Task: estimate the MGGAC result for CdScNaCl6 (P3, #143).
Answer: computed energy gap 3.25 eV

Task: estimate the r2SCAN+rVV10 result for Mo4Ta (R-3m, #166).
Answer: computed energy gap 0.00 eV

Q: What does PBEsol+DMFT give for FeCoAl2 (Fm-3m) (at 15 GPa)?
A: The computed energy gap is 0.00 eV.

Task: estimate the hybrid DFT (HSE06) result for CuLaMgP2 (Cm, #8).
Answer: computed energy gap 1.10 eV

Task: estimate the DFT (r2SCAN) result for InB3Sb2As2 (Cm, #8).
Answer: computed energy gap 0.00 eV

Q: What does hybrid DFT (HSE06) give for AgNb2 (C2/m, #12)?
A: The computed energy gap is 0.00 eV.

Q: What does HSE12s give for VW3CN (Imm2, #44) (+1.5% biaxial strain in the (010) plane)?
A: The computed energy gap is 0.00 eV.

Q: What does DFT (r2SCAN) give for SnSi4Ge3C2 (Imm2, #44)?
A: The computed energy gap is 0.00 eV.

Task: estimate the revM11 result for ZnCdGeO4 (Imma, #74).
Answer: computed energy gap 7.95 eV

Q: What does hybrid DFT (HSE06) give for NbAu3Se2Te2 (Cmm2, #35)?
A: The computed energy gap is 1.41 eV.

Q: What does hybrid DFT (HSE06) give for MnCaS2O8 (C2/m, #12) (on the lattice of CaCoS2O8)?
A: The computed energy gap is 5.83 eV.

In the lab, unstrained AlAs (zinc blende, F-43m) shows a band gap of 2.1 eV (photoresponse of surface barrier contact).
Task: estimate the DD-RSH-CAM result for AlAs (+1.5% biaxial strain in the (001) plane, other dimensions held).
Answer: computed energy gap 2.08 eV

Task: estimate the DFT (PBEsol) result for LaAgO2 (P63/mmc, #194).
Answer: computed energy gap 1.22 eV

Task: estimate the hybrid DFT (HSE06) result for V3ZrC2N2 (Pmmm, #47).
Answer: computed energy gap 0.00 eV

Q: What does AM05+SOC give for L12 PdNi3 (Pm-3m, #221)?
A: The computed energy gap is 0.00 eV.

Q: What does HISS+SOC give for Ir2Mo (Cmcm, #63)?
A: The computed energy gap is 0.00 eV.

Q: What does vdW-DF2 give for InAlS3 (R3m) (+2.25% biaxial strain in the (0001) plane, other dimensions held)?
A: The computed energy gap is 1.10 eV.

Q: What does HSEsol give for WMoSiGe3 (Cm) (-1% uniaxial strain along [100])?
A: The computed energy gap is 0.00 eV.

Q: What does DFT (r2SCAN) give for Mg2SSe (R-3m) (at 2.5 GPa)?
A: The computed energy gap is 2.68 eV.

Q: What does rVV10 give for In5N2PAs2 (R3m)?
A: The computed energy gap is 0.00 eV.

Q: What does HSE03 give for GaAg (P-6m2, #187)?
A: The computed energy gap is 0.00 eV.

Q: What does DFT (PBEsol) give for Sr3PCl3 (Pm-3m)?
A: The computed energy gap is 1.47 eV.

Task: estimate the GW (G0W0@PBEsol) result for CN2OS2 (P212121, #19).
Answer: computed energy gap 4.56 eV

Q: What does r2SCAN+rVV10 give for InScSe2 (P63/mmc, #194) (-2% biaxial strain in the (0001) plane)?
A: The computed energy gap is 0.27 eV.